1. hexagonal KCs3HBr5 (space group P-62m): r2SCAN+rVV10 volume 34 A^3/atom
2. tetragonal SnTl4S3 (space group I4/mcm): r2SCAN+rVV10 volume 26 A^3/atom [lab value: SnTl4S3 (P4/ncc): volume 27.26 Å³/atom (diffraction)]
3. orthorhombic W2O5Cl2 (space group Cmm2): r2SCAN+U+rVV10 volume 18 A^3/atom
4. Ca2BCF3 (space group Pcca): r2SCAN+rVV10 volume 12 A^3/atom
5. trigonal Pb3Po2Se (space group P-3m1): r2SCAN+rVV10 volume 34 A^3/atom
6. trigonal Ag6K2S7 (space group P3): r2SCAN volume 27 A^3/atom
7. Cs2TlSbBr6 (space group Fm-3m): HSE06 volume 42 A^3/atom
8. RbIClF (space group Cm): r2SCAN+rVV10 volume 31 A^3/atom
9. rhombohedral Ta2HgS4 (space group R-3m): r2SCAN volume 22 A^3/atom
10. tetragonal HfURb2O6 (space group P4/mmm): r2SCAN volume 15 A^3/atom
11. cubic HfB12 (space group Fm-3m): PBEsol volume 8 A^3/atom
12. cubic CdPt2Li (space group Fm-3m): r2SCAN volume 15 A^3/atom
13. tetragonal Cd16K3 (space group P4/nnc): r2SCAN volume 26 A^3/atom
14. tetragonal RuMoTi4B4 (space group P4/m): r2SCAN volume 11 A^3/atom
15. trigonal CdAc2Tl2Se5 (space group P3m1): r2SCAN volume 33 A^3/atom
16. monoclinic RbHSe (space group P21/m): r2SCAN+rVV10 volume 28 A^3/atom